Simulation summary

Crystal; Space group; Case; Functional; Remark; Result; measured
ErTiGe; P4/nmm; -; DFT (PBEsol); -; "unit-cell parameter a 4.004 angstrom; unit-cell edge length c 7.623 angstrom; mass density 7.818 g cm⁻³; ⟨dNN⟩ 2.786 angstrom; shortest nearest-neighbor distance 2.713 angstrom"; a = 4.001, c = 7.522 Å (diffraction)
Ca1 N1 Rh1; #123; -; HSE06 hybrid DFT; doubtful: it includes the strain energy of another functional's geometry; E_form -0.62 eV/atom; -
Ta1 Zn7; #225; Al_Zn (next to 12 Zn), substituted fraction x = 1/28; r2SCAN meta-GGA; -; substitution energy -0.01 eV; -
Au1 Bi2 Cd7 Pd8; #5; -; r2SCAN meta-GGA; -; "density of electronic states g(E) within roughly 0.4 eV on either side of the Fermi level 0.358 states/eV per atom; Pd₄Au₄Bi–Pd₄Cd₄Bi mixing energy (I4/mmm endmembers as reference) -17.59 meV atom⁻¹"; -
Gd6FeBi2; P-62m; -; DFT (PBEsol); doubtful; "density of electronic states g(E) within roughly 0.4 eV on either side of the Fermi level 2.222 states/eV per atom; spin polarization around the Fermi energy -50.55 %; max. atomic spin moment ms 7.311 Bohr magnetons"; -
WC-type RuB; -; Pt_Ru, substituted fraction x = 1/18; DFT (PBEsol); -; substitution energy 0.79 eV; -
YB4; P4/mbm; V substituting for Y, 1 in 8; r2SCAN meta-GGA; -; "density of electronic states g(E) within roughly 0.4 eV on either side of the Fermi level 0.166 states/eV per atom; net μ_spin per cell 0.008 Bohr magnetons; max. atomic spin moment ms 0.021 Bohr magnetons"; -
Heusler Co₂FeSi; -; Ni_Si, substituted fraction x = 1/8; PET-OMat-S (machine-learned potential); -; substitution energy 1.13 eV; -
Bi1 In1; #187; (11-20) slab, 8.6-Å-thick slab; r2SCAN+SOC; -; surface energy γ 0.22 J/m2; -
S2 Se3 Sn4; #8; -; MS-B86bl; -; computed band-gap energy 0.00 eV; -
Mg5 Pt2; #15; (001) slab, 7.5-Å-thick slab; HSE06 hybrid DFT; -; density of electronic states g(E) within roughly 0.2 eV on either side of the Fermi level 0.344 states/eV per atom; -
Hf1 S2 Se2 Sn2 Te2; #8; -; rev-vdW-DF2; doubtful: the cell and its end members may not have kept one structure; HfSn₂S₂Se₄–HfSn₂S₂Te₄ mixing energy (Cm endmembers as reference) 1.652 meV atom⁻¹; -
In1 Pd12 Sb3; #123; neutral Pd_Sb (site 2 of 2), supercell of 32 atoms; r2SCAN meta-GGA; -; "avg. 1NN radial relaxation around the defect (+ outward, − inward) -0.015 angstrom; maximum displacement of a host atom from its unrelaxed position 0.525 angstrom"; -
Co1 Pd1 Si1; #129; Ge_Si, substituted fraction x = 1/8; r2SCAN meta-GGA; -; substitution energy 0.79 eV; -
Ag1 Ti12 Zn3; #123; Cu_Zn (site 2 of 2), substituted fraction x = 1/6; r2SCAN meta-GGA; -; density of electronic states g(E) within roughly 0.4 eV on either side of the Fermi level 1.261 states/eV per atom; -
Ba5 Bi2 P1; #2; C_P, substituted fraction x = 1/4; HSEsol; -; density of electronic states g(E) within roughly 0.4 eV on either side of the Fermi level 0.442 states/eV per atom; -
Au1 C2 S1 V4; #187; (11-20) slab, 7.5-Å-thick slab; r2SCAN meta-GGA; -; density of electronic states g(E) within roughly 0.2 eV on either side of the Fermi level 0.686 states/eV per atom; -
Ga2 Hf5 Sb1; #69; -; OFR2; -; density of electronic states g(E) within roughly 0.4 eV on either side of the Fermi level 0.982 states/eV per atom; -
Li1 Rb1 Te2 Zn1; #119; -; DFT (PBEsol); doubtful: it relaxed to a cell whose proportions differ from the given one's by over 8%; volume per atom 28.7 Å³ per atom; -
LaPtAuSi2; -; (100) film, about 11 Å thick (on the ordered crystal's own axes), with Cu for the outermost Au; HISS+SOC; -; work function φ 4.09 eV; -
ordered Hf₀.₇₅Zr₀.₂₅N; #160; neutral V_N (site 3 of 4), 32-atom supercell, elemental reference states; PET-OMAD-S (machine-learned potential); -; formation enthalpy 3.77 eV; -
Nb4Cu8Al3Ga; I4/mmm; -; BEEF-vdW; -; volume per atom 14.4 Å³ per atom; -
C1 In2 Ni6; #225; -; mBEEF; doubtful: it includes the strain energy of another functional's geometry; E_form -0.08 eV/atom; -
L10 VRh; -; (110) slab, 3.8-Å-thick slab; HSE06 hybrid DFT; doubtful: it includes the strain energy of another functional's geometry; surface energy γ 2.70 J/m2; -